CaCu2GeSe4 (100) surface [I-42m], 15.2 Å film | HSE06 | calculated band gap 1.8 eV
Fr2Pd3Te4 [Fmmm] | HSE06 | calculated band gap 1.3 eV
fluorite-type RaF2 (110) surface, 9.0 Å film | HSE06 | calculated band gap 6.9 eV
Li3Lu3SeS5 [Cm] | HSE06 | calculated band gap 2.9 eV
Hf4RhPd (100) surface [Cmmm], 6.9 Å film | HSE06 | calculated band gap 0.0 eV
TaSiP [P4/nmm], (100) surface, 8.5 Å film | HISS | calculated band gap 0.0 eV
V3N2 [R-3c], (0001) surface, 4.7 Å film | HSE06 | calculated band gap 0.0 eV
In3Te [P4/mmm], (110) surface, 8.3 Å film | HSE03 | calculated band gap 0.0 eV
ordered InSe0.75S0.25 [P2/m], 2D sheet, 2 layers | HSE12s | calculated band gap 2.0 eV
TiMoC2 (10-10) surface [R-3m], 3.5 Å film | HSE06 | calculated band gap 0.0 eV
PtSn4-type IrSn4 (010) surface, 23.0 Å film | PBEsol | calculated band gap 0.0 eV; vs lab value: bulk IrSn4 (I41/acd): band gap = 0 eV (a metal, no gap)
Pd3AuIn (100) surface [Cmcm], 9.2 Å film | LDA | calculated band gap 0.0 eV
ordered Hf0.5Zr0.5W2 [F-43m] | r2SCAN | calculated band gap 0.0 eV
PtAg3 (100) surface [I4/mmm], 4.0 Å film | HSE12s+SOC | calculated band gap 0.0 eV
Gd2S3-type Y2O3 (001) surface [Pnma], 12.8 Å film | HSE06 | calculated band gap 3.8 eV; vs lab value: bulk Y2O3 (Ia-3): band gap = 5.6 eV (approximate)
Nb2CrMo3 [R-3m] | HSE06 | calculated band gap 0.0 eV
LaOH (11-20) surface [R-3m], 8.0 Å film | PBEsol | calculated band gap 2.7 eV
Au3Al2 (100) surface [Pnma], 11.9 Å film | LDA | calculated band gap 0.0 eV
AlB2-type TaB2 [P6/mmm], (10-11) surface, 16.6 Å film | v2-sregTM | calculated band gap 0.0 eV; vs lab value: bulk TaB2 (P6/mmm): band gap = 0 eV (metallic, no gap)
SrI2-type EuI2 | HSEsol | calculated band gap 3.3 eV
ordered Ba0.5Sr0.5 (10-10) surface [P-3m1], 3.7 Å film | r2SCAN | calculated band gap 0.0 eV
Nb3Pd [Cmmm] | TASK | calculated band gap 0.0 eV
ordered Zr0.25Ti0.75NH [I4mm] | r2SCAN | calculated band gap 0.0 eV
Au5Zn4Al [P4/mmm], (110) surface, 6.7 Å film | WC | calculated band gap 0.0 eV